Simulation summary

According to DFT-LDA, hcp Re (+0.75% biaxial strain in the (0001) plane) has an average volume per atom of 14.4 A^3/atom. In the lab, unstrained Re (P63/mmc) shows a volume of 14.71 Å³/atom (diffraction).